Calculated properties

With PBE0@PBE, we obtain for a nanosheet of In<sub>3</sub>GaTe<sub>2</sub>Se<sub>2</sub> in Cm (layer count 2) (remark: doubtful) a CBM depth below vacuum of 3.99 eV.
Calculations on rock-salt ScN in Fm-3m with LDA yield a cell volume per atom of 10.9 Å^3/atom. In experiments on ScN (Fm-3m), the volume is 11.39 Å³/atom (diffraction).
Calculations on a (001)-oriented pyrite CoS<sub>2</sub> surface (10.8 Å thick film) with PBE yield a work function of 4.77 eV.
Calculations on a neutral sulfur vacancy defect in zinc-blende ZnS in F-43m (in the zinc-rich limit, using a cell of 32 atoms) with PET-OMat-S (machine-learned potential) yield a formation energy E<sub>f</sub> of 2.05 eV.